Computed values

strontium orthoborate [R$\bar{3}$c] by r2SCAN -> bulk modulus 79 GPa
Ti$_{3}$Sn [Pm$\bar{3}$n] by r2SCAN -> bulk modulus 116 GPa
Tb$_{2}$Mg$_{3}$Ni$_{2}$ [Cmmm] by r2SCAN -> bulk modulus 55 GPa
Ti$_{4}$MoC$_{4}$N [R$\bar{3}$m] by r2SCAN -> bulk modulus 289 GPa
PbMg$_{2}$O$_{4}$ [Pbam] by r2SCAN -> bulk modulus 139 GPa
PrSmS$_{3}$ [R$\bar{3}$] by r²SCAN+rVV10 -> bulk modulus 69 GPa
Sr2LaSi4 [Immm] by r2SCAN -> bulk modulus 58 GPa
Sc2PbTe [R-3m] by r²SCAN+rVV10 -> bulk modulus 64 GPa
NaMn$_{3}$S$_{6}$ [P$\bar{3}$m1] by r2SCAN -> bulk modulus 33 GPa
ordered MgTe$_{0.25}$Se$_{0.5}$S$_{0.25}$ [I$\bar{4}$2m] by r2SCAN -> bulk modulus 48 GPa
LaMgAl$_{3}$ [I$\bar{4}$m2] by r2SCAN -> bulk modulus 65 GPa
Ta$_{6}$MoFe [I4/mmm] by r2SCAN -> bulk modulus 207 GPa
YSc$_{3}$O$_{6}$ [Ia$\bar{3}$] by r²SCAN+rVV10 -> bulk modulus 178 GPa
InSn$_{2}$Sb [I$\bar{4}$2d] by r²SCAN+rVV10 -> bulk modulus 42 GPa
Y3SiN [P4/mbm] by PBEsol -> bulk modulus 101 GPa
CdGe2I6 [P-31m] by r²SCAN+rVV10 -> bulk modulus 18 GPa
V$_{4}$SiC$_{3}$ [P6$_{3}$/mmc] by r2SCAN -> bulk modulus 253 GPa
As$_{2}$Te$_{2}$S [R$\bar{3}$m] by r²SCAN+D4 -> bulk modulus 35 GPa
Sc$_{2}$InO [Cmcm] by r2SCAN -> bulk modulus 99 GPa
B-type scandium oxide by r2SCAN -> bulk modulus 190 GPa [observed: Sc2O3 (Ia-3): bulk modulus = 198 GPa (single crystal, equation of state)]
Zn$_{3}$BeSe$_{4}$ [I$\bar{4}$2m] by r²SCAN+rVV10 -> bulk modulus 71 GPa
Y3MgRh4 [R-3m] by r2SCAN -> bulk modulus 117 GPa
ScZrRu$_{2}$ [Fm$\bar{3}$m] by r2SCAN -> bulk modulus 177 GPa
Nb$_{2}$V$_{2}$C$_{3}$ [C2/m] by r2SCAN -> bulk modulus 235 GPa
TlInTe [P21/c] by r²SCAN+rVV10 -> bulk modulus 25 GPa
ludwigite-type Ni$_{2}$AlO$_{2}$(BO$_{3}$) by r²SCAN+U -> bulk modulus 205 GPa
Mg$_{2}$InPN$_{4}$ [Pmn2$_{1}$] by r2SCAN -> bulk modulus 157 GPa
Sr$_{5}$Si$_{2}$P [I4/mcm] by r2SCAN -> bulk modulus 37 GPa
CaZnFe2Ti4O12 [Immm] by r²SCAN+U -> bulk modulus 218 GPa
CuCd$_{2}$AlS$_{4}$ [I$\bar{4}$] by r2SCAN -> bulk modulus 72 GPa
Cs2In7Sb [P-4m2] by r2SCAN -> bulk modulus 28 GPa
AgIn$_{5}$Se$_{8}$ [P$\bar{4}$2m] by r²SCAN+rVV10 -> bulk modulus 34 GPa